DFT results

fluorite-type SnO$_{2}$ (Fm-3m, No. 225)
functional: PBE
energy of formation: -1.36 eV per atom
experiment: SnO2 (tetragonal, P42/mnm): formation enthalpy = -580.7 kJ/mol (298 K)

ordered Ta$_{0.5}$Nb$_{0.5}$Mo (P2/m, No. 10)
functional: SevenNet-l3i5 (machine-learned potential)
energy of formation: -0.12 eV per atom

ordered Zr$_{0.5}$Ti$_{0.5}$MoSi$_{2}$ (Pmm2, No. 25)
functional: PET-OMat-S (machine-learned potential)
energy of formation: -0.34 eV per atom

PdTe$_{2}$ (Pa-3, No. 205)
functional: PET-MAD-S 1.6 (machine-learned potential)
energy of formation: -0.29 eV per atom
experiment: PdTe2 (P-3m1): formation enthalpy = -75.75 kJ/mol (298.15 K, solution calorimetry)

TeMoO$_{6}$ (P4mm, No. 99)
functional: LDA
energy of formation: -1.44 eV per atom

Na$_{2}$NCl (P-6m2, No. 187)
functional: LDA
energy of formation: -1.14 eV per atom

Li$_{6}$NiB$_{4}$O$_{10}$ (P-1, No. 2)
functional: PBE+U
energy of formation: -2.55 eV per atom

Co$_{3}$PtGeSi$_{3}$ (R3, No. 146)
functional: PBE
energy of formation: -0.41 eV per atom

KCoNb$_{2}$O$_{7}$ (Pmc2$_{1}$, No. 26)
functional: PBE+U
energy of formation: -2.46 eV per atom

β-NaFeO2-type MgSiN$_{2}$
functional: AM05
remark: doubtful: it includes the strain energy of another functional's geometry
energy of formation: -1.31 eV per atom

GeGa2Te4 (I-4m2)
functional: MACE-MPA-0 (machine-learned potential)
energy of formation: -0.09 eV per atom

K$_{2}$TaCl$_{6}$ (Fm-3m, No. 225)
functional: SevenNet-l3i5 (machine-learned potential)
energy of formation: -1.67 eV per atom
experiment: formation enthalpy = -1.939 eV/atom (powder, 298.15 K, National Bureau of Standards evaluation of thermochemical measurements)